Computed values

We ran DFT-r2SCAN on Sr3NiH2O3 (Pmm2) and found that its magnetic moment is 0.00 μB/atom.

When LiNdS₂ (R3̄m, #166) is calculated with r2SCAN+rVV10 (remark: 4f moments left out), the magnetic moment is 0.00 μB/atom.

We ran vdW-DF-cx on ZrTiS₆ (Pm, #6) and found that its magnetic moment is 0.00 μB/atom.

In experiments on BaSnS3 (monoclinic), the density is 4.14 g/cm³ (experimental). When BaSnS₃ (Imma, #74) is calculated with DFT-r2SCAN, the density is 4.59 g/cm³, the energy above competing phases is 115 meV/atom and the cohesive energy is 4.05 eV/atom.

When UScBi2 (R-3m) is calculated with DFT-PBE, the largest atomic moment is 2.51 μB, the magnetisation is 0.00 T, the size of the spin polarisation at Fermi level is 0.0 % and the lead of parallel spins over the best other order is -10 meV per magnetic atom.

We ran DFT-r2SCAN on Fe₄CoNiIr₂ (R3̄m, #166) and found that its magnetic moment is 2.16 μB/atom.

When CsAu₃S₂ (P6₃/mmc, #194) is calculated with DFT-r2SCAN, the formation energy is -0.52 eV/atom.

As measured, NaNO3 (R-3c) has a formation enthalpy of -467.85 kJ/mol, or -0.96979 eV/atom (298 K). When NaNO3 (R3m) is calculated with DFT-PBE, the formation energy is -0.91 eV/atom.

Experiment gives MnP4 (monoclinic 8-layer (8L), C2/c) a band gap of 0.28 eV (single crystal, thermal gap, twice the resistivity activation energy, resistivity vs temperature). We ran DFT-HSE06 on 2-manganese tetraphosphide (P1̄, #2) and found that its computed band gap is 1.54 eV.

We ran DFT-r2SCAN on Mn₃SiN₄ (I4̄2m, #121) and found that its gain of a non-collinear order over the lowest collinear one is 0.0 meV per magnetic atom, its gain of a non-collinear order with the crystal held is 0.0 meV per magnetic atom, its gain of a non-coplanar order over the lowest flat or collinear one is 0.0 meV per magnetic atom, its gain of the lowest order found, collinear or not, over the try's own is 0.0 meV per magnetic atom, its net moment per magnetic atom with spins free to turn is 1.00 μB and its magnetisation with spins free to turn is 0.40 T.

We ran r2SCAN linear response on Sr₂CrRuO₆ (Pmma, #51) and found that its magnon bandwidth by linear response is 147 meV, its Curie-Weiss temperature by linear response is -618 K and its magnon speed by linear response is 41.9 km/s.

When Pb3(CO3)2F2 (C2/m) is calculated with r2SCAN+rVV10, the formation energy is -1.75 eV/atom.

When Sr₂PtH₄ (I4/mmm, #139) is calculated with r2SCAN with spin-orbit coupling, the spin splitting at the valence edge in r2SCAN is 0.000 meV, the Rashba coefficient of the valence edge in r2SCAN is 0.00 eV Å, the spin splitting at the conduction edge in r2SCAN is 0.000 meV, the Rashba coefficient of the conduction edge in r2SCAN is 0.00 eV Å and the valley splitting of the valence edge in r2SCAN is 0.000 meV.

When LiLaSiO4 (Cc) is calculated with the RPA on formation and cohesion (on PBEsol's orbitals), the formation energy by the RPA is -3.19 eV per atom.

Measurements on Zn2NBr (Pna21) find a band gap of 3.28 eV. We ran DFT-HSE06 on Zn₂NBr (I4̄2d, #122) and found that its computed band gap is 2.99 eV.

We ran DFT-HSE06 on LaMoN3 (C2/c) and found that its computed least direct gap is 3.11 eV.